When O7TaY3 (C2221) is calculated with r2SCAN meta-GGA, the length of lattice vector a is 7.503 Å, the lattice parameter b is 10.50 Å, the cell parameter along the c axis is 7.438 Å, the density is 6.344 g/cm3, the average distance from each atom to its closest neighbor is 2.094 Å and the mean interatomic distance between tantalum and its 6 nearest neighbouring atoms is 1.981 Å. In experiments on O7TaY3 (C2221), a = 7.424, b = 10.476, c = 7.452 Å (diffraction, on the paper's own axes).
We ran HSE06 hybrid DFT on phosphorus-site sulfur (3-fold site) in CdCsInP2 (C2/m) (1 out of 12) and found that its energy of substitution is -0.48 eV.
We ran rVV10 on tungsten-site iron (site 1 of 2) in NbSe8W3 (Imm2) (1 out of 6) and found that its DOS near E_F (about ±0.4 eV) is 0.157 states/eV per atom.
We ran HSE06 hybrid DFT on neutral antisite nickel on the palladium sublattice (next to 2 Co, 4 Fe, 4 Ni and 2 Pd) in CoFe3Ni6Pd2 (Pm) (24-atom simulation cell, with respect to the elemental phases) (remark: doubtful: it includes the strain energy of another functional's geometry) and found that its defect formation enthalpy ΔH_f is -0.05 eV.
When a sheet of Mg2Al2Se5 (P-3m1) (1 layer) is calculated with GW (G0W0@PBEsol), the calculated band gap is 2.99 eV.
When F4FeMg (C2/c) is calculated with HSE06 hybrid DFT, the net magnetic moment μ is 0.67 μ_B/atom.
When GaTi2 (Cmcm) is calculated with HSEsol, the DOS near E_F (about ±0.4 eV) is 0.591 states/eV per atom.
We ran r²SCAN+rVV10 on GaMgPd2 (Fm-3m) and found that its DOS near E_F (about ±0.2 eV) is 0.376 states/eV per atom and its Fermi-surface average of v_F is 9.110 10⁵ m/s.
We ran MS0 on Sn substituting for Ga in BaRh2GaAs (I4mm) (1 in 5) and found that its DOS near E_F (about ±0.4 eV) is 0.321 states/eV per atom.
When neutral antisite silver on the lanthanum sublattice in AgLaSe3Sr (C2/m) (supercell of 36 atoms) is calculated with HSE06 hybrid DFT, the calculated maximum gap around the Fermi energy is 1.223 eV and the calculated energy gap between occupied and unoccupied states is 0.127 eV.
We ran HISS on CoGaMo (F-43m) and found that its calculated band gap is 0.64 eV.
When the (100) surface plane of Ir2La2P3Pt2 (I-4m2) (8.2 Å slab) is calculated with r²SCAN+SOC (remark: doubtful: it includes the strain energy of another functional's geometry), the E_surf is 1.51 J m⁻².
When MnTe4 (P4/mcc) is calculated with GGA-PBEsol (remark: not the ground state; doubtful), the average distance from each atom to its closest neighbor is 2.797 Å and the cell parameter along the c axis is 6.812 Å.
We ran r²SCAN+SOC on the (110) surface plane of rock salt plutonium arsenide (12.2 Å slab) and found that its electron work function is 3.20 eV.
We ran r2SCAN meta-GGA on a (110) surface slab of CuLaRhY (thickness: approx. 10 Å) and found that its calculated band gap is 0.00 eV.
We ran rVV10 on Ge substituting for S in 2H-NbS2 (P63/mmc) (6.25% Ge) and found that its DOS near E_F (about ±0.4 eV) is 0.573 states/eV per atom.